Calculated properties

InGaAlAs3 (space group P3m1, #156); MS2; computed bandgap 0.56 eV
ordered Ta0.5Nb0.5P (space group Imm2, #44), (001)-plane biaxial strain: +1.6%; HSEsol; computed bandgap 0.00 eV
ordered Ga0.6Al0.4P (space group Imm2, #44); HSE06@PBE; computed bandgap 2.27 eV
ordered Mg0.5Cd0.5Te (space group R3m, #160); DFT (PBE); computed bandgap 1.38 eV
zirconium tetrachloride (space group P2/c, #13); HSE06@PBE; computed bandgap 5.18 eV
Cd2PbZnO4 (space group Amm2, #38), 6 GPa; PBE+D3(BJ); computed bandgap 0.00 eV
TaW6Mo (space group P2/m, #10), (001) in-plane biaxial strain of +2%, no out-of-plane cell relaxation; DFT (PBEsol); computed bandgap 0.00 eV
Ag2PbTiO4 (space group P-3m1), at 4 GPa; r2SCAN meta-GGA; computed bandgap 0.00 eV
Re3Cr3Pt2 (space group Amm2, #38); WC; computed bandgap 0.00 eV
Cd2LiGe (space group F-43m, #216), 4.5 GPa; r2SCAN meta-GGA; computed bandgap 0.00 eV
Cs3RbCl4 (space group Cmmm), -1% biaxial strain in the (001) plane; RPBE; computed bandgap 5.30 eV
GaAlN2 (space group P3m1), -2.4% biaxial strain in the (11-20) plane, other dimensions held; GW (G0W0@PBE); computed bandgap 4.26 eV
YAl3N4 (space group C2/m, #12); DFT (PBEsol); computed bandgap 1.96 eV
Zr2N (space group P4_2/mnm, #136), (001)-plane biaxial strain: -1.5%; PW91; computed bandgap 0.00 eV
zirconium disulfide (space group P4_2/nmc, #137); HSEsol; computed bandgap 1.54 eV [observed: ZrS2 (phase not stated): band gap = 1.68 eV (single crystal, 298 K, indirect, E perpendicular to c, optical transmission)]
YRh2Si2 (space group I4/mmm), at 4 GPa; PBEsol+SOC; computed bandgap 0.00 eV
Cs4PbI6 (space group R-3c); mBJ; computed bandgap 4.14 eV [observed: optical gap = 3.38 eV (optical absorption)]
PbTi2SnO6 (space group Fm-3m, #225); DFT (PBE); computed bandgap 1.30 eV
ordered CoPtSi0.5Ge0.5 (space group P3m1, #156); DFT (PBEsol); computed bandgap 0.00 eV
ordered Mg0.5Cd0.5HfO3 (space group R3, #146); WC; computed bandgap 3.35 eV
InGaN2 (space group P3m1); PBE0@PBE; computed bandgap 2.00 eV [observed: In0.5Ga0.5N (alloy, wurtzite, P63mc): band gap = 1.75 eV (film, 295 K, optical absorption)]
ScGaAl2O6 (space group R3, #146), (0001)-plane biaxial strain: +1.5%; HSEsol; computed bandgap 5.53 eV
bismuth scandate (space group R3m, #160); DFT (PBE); computed bandgap 2.86 eV
tetragonal barium titanate, (100)-plane biaxial strain: +1.5%; DFT (PBEsol); computed bandgap 1.80 eV [observed: BaTiO3 (P4mm): band gap = 3.2 eV (undoped)]
HfSn3S2Se6 (space group P3m1), +0.8% biaxial strain in the (0001) plane; HSE06@PBE; computed bandgap 1.21 eV
Ba8P4OH2 (space group I4/mmm, #139); DFT (PBEsol); computed bandgap 0.56 eV
HfZrO4 (space group Pc); HSE06@PBE; computed bandgap 5.99 eV
GST124, nanosheet; HSE06 hybrid DFT; computed bandgap 0.51 eV
Hf5ZrN6 (space group P-6m2, #187), (0001)-plane biaxial strain: -2%; r2SCAN meta-GGA; computed bandgap 0.00 eV
ordered Sn0.25Ge0.75S0.5Se0.5 (space group Pm, #6); HSE06@PBE; computed bandgap 1.20 eV
ordered Ba0.5Sr0.5TiO3 (space group Fm-3m, #225), (001)-plane biaxial strain: +4.5%; PBE0; computed bandgap 3.68 eV [observed: Ba0.5Sr0.5TiO3 (alloy, Pm-3m): band gap = 3.46 eV (film, optical absorption edge)]
Ga6P5As (space group P-4m2, #115), [100] axis strained uniaxially by +0.5%; revPBE; computed bandgap 1.55 eV